Simulation summary

Within GGA-PBEsol, W₂Pt₄Ni₃ [C2/m] is found to have a bulk elastic modulus of 294 GPa.
Within r²SCAN, Bi₂S₃ [Pccn] (+2.4% biaxial strain parallel to (001), zero out-of-plane strain) is found to have an average electron effective mass of 0.37 m0. Experimentally, Bi2S3 (Pnma) has an electron mass of 0.76 m_e (polycrystal, 3.4e+19 carriers per cm³, 295 K).
CuO [Cmce] (started as Cmce) was studied in r2SCAN+rVV10, where its DOS near E_F (about ±0.2 eV) equals 0.643 states/eV per atom.
Cs₂TeO₂F₄ [I4/mmm] (2 GPa) was studied in GGA-PBEsol, where its theoretical E_gap equals 3.26 eV.
SrV₂O₆ [P3̄1m] was studied in HSE, where its E_form equals -2.61 eV per atom.
TiW₂Al₅ [P4/mmm] (ε_[110] = +1%, uniaxial) was studied in HSE12s, where its DOS near E_F (about ±0.2 eV) equals 0.357 states/eV per atom.
LuZnSbO [P4/nmm] was studied in r²SCAN, where its average electron effective mass equals 1.17 m0.
ScCo2Ga4 [R-3m] was studied in MACE-MPA-0 (machine-learned potential), where its E_form equals -0.42 eV per atom.
Within DFT-LDA, LuAsO3 [R3m] is found to have an E_form of -2.63 eV per atom.
ordered W₀.₅Mo₀.₅ [Fd3̄m] was studied in HSE, where its Voigt-Reuss-Hill Poisson ratio ν_VRH equals 0.284, its longitudinal acoustic velocity (polycrystalline average) equals 5.901 km/s, its isotropic aggregate V_S equals 3.241 km/s and its Debye temperature from elastic wave velocities equals 430.2 K.
Within TM, PbGeAs2 [I-42d] (remark: doubtful: it relaxed to a cell whose proportions differ from the given one's by over 8%) is found to have an E_form of 0.09 eV per atom.
ordered ZnSe₀.₁₂₅Te₀.₈₇₅ [Pmm2] was studied in optB88-vdW+U (remark: doubtful), where its k at 589 nm equals 0.255 and its k at 193 nm equals 2.456.